DFT results

formula & symmetry & system & experiment & functional & remark & calculated bandgap [eV] \\
\hline
Li2PdI6 & P-31m & nanosheet, 1 ML & - & SCAN & - & 1.06 \\
monoclinic ScHfAu$_{4}$ & C2/m & - & - & HSE06 hybrid DFT & - & 0.00 \\
BaCu$_{2}$Al & - & slab model of the (10$\bar{1}$0) surface, about 7 Å thick (on the ordered crystal's own axes) & - & HSE12s & - & 0.00 \\
Ni3P & - & (001) film, about 10 Å thick, with Co for the outermost Ni & - & HSE06 hybrid DFT & - & 0.00 \\
monoclinic Al$_{8}$N$_{4}$P$_{2}$SbAs & Pm & - & - & HSE06 hybrid DFT & - & 0.00 \\
monoclinic Sc$_{6}$Te$_{2}$Se & C2/m & - & - & HSE06 hybrid DFT & - & 0.00 \\
tetragonal TaNb$_{4}$Ge$_{3}$ & I4/mcm & - & - & HSE06 hybrid DFT & - & 0.00 \\
orthorhombic Hf$_{6}$CuZn$_{5}$ (001) & Immm & 20.7 Å film & - & rev-vdW-DF2 & - & 0.00 \\
K2Pd2CoS4 & Fmmm & - & - & HISS & - & 2.29 \\
CaCo2As2 & P4/nmm & (100) surface, 8.1 Å film & - & PBEsol+DMFT & - & 0.00 \\
orthorhombic Sb$_{2}$GeO$_{5}$ & Cmc2$_{1}$ & - & - & evGW@r2SCAN & - & 4.48 \\
LaIrAl & - & (010) film, about 8 Å thick (on the ordered crystal's own axes), with Sb for the outermost Al & - & HSE06 hybrid DFT & - & 0.00 \\
rhombohedral HoTlS$_{2}$ & R$\bar{3}$m & - & - & PBEsol+U & not the ground state & 0.00 \\
orthorhombic BiPO$_{4}$ & Cmcm & - & BiPO4 (P21/c): optical gap 3.8 eV (from a Tauc plot for an indirect gap, at an unstated temperature, by diffuse reflectance, on a powder) & HSEsol & - & 5.12 \\
trigonal CaSn$_{2}$Te$_{3}$ (10$\bar{1}$0) & P$\bar{3}$m1 & 3.9 Å film & - & WC & - & 0.40 \\
RbBiF6 & R-3 & - & - & HSE06 hybrid DFT & - & 5.32 \\
monoclinic Mg$_{2}$ZnO$_{3}$ & P2/m & - & - & HSE06 hybrid DFT & - & 4.48 \\
orthorhombic YZn$_{2}$Ge$_{2}$ (110) & Cmcm & 7.8 Å film & - & HSEsol & - & 0.00 \\
rhombohedral Ag$_{3}$Cu$_{2}$Al$_{3}$ (11$\bar{2}$0) & R3m & 5.7 Å film & - & HSE12s & - & 0.00 \\
tetragonal Hf$_{2}$ZrNi$_{4}$As$_{4}$ & I$\bar{4}$2m & - & - & optB88-vdW & - & 0.56 \\
BaCuAs & P213 & - & - & AM05 & - & 0.83 \\
B2 LiTl & - & - & - & HISS & - & 0.00 \\
FeSbSe & P21/c & (010) surface, 12.1 Å film & - & HISS & - & 0.60 \\
orthorhombic SrSnF$_{6}$ & Immm & - & - & HSE06 hybrid DFT & - & 8.04 \\
trigonal MgZn$_{2}$SSe$_{2}$ & P3m1 & - & - & r2SCAN meta-GGA & - & 2.07 \\
rhombohedral Pb$_{4}$S$_{7}$O & R3 & - & - & HSE06 hybrid DFT & - & 0.00 \\
monoclinic Ti$_{2}$SiWC$_{4}$ & Cm & - & - & r2SCAN meta-GGA & - & 0.00 \\
rhombohedral KZrTe$_{2}$ & R3m & - & - & HSE06 hybrid DFT & - & 0.00 \\
tetragonal TiZn (101) & P4/mmm & 13.5 Å film & - & HSE06 hybrid DFT & - & 0.00 \\
hexagonal Sc$_{3}$Pt$_{2}$Ga$_{3}$ (10$\bar{1}$0) & P$\bar{6}$2m & 18.3 Å film & - & HSE06 hybrid DFT & - & 0.00 \\
tetragonal TaCoAl$_{2}$ (110) & P4/mmm & 8.0 Å film & - & HSE06 hybrid DFT & - & 0.00 \\
antifluorite Mg$_{2}$C (111) & - & 15.7 Å film & - & BEEF-vdW & - & 0.63 \\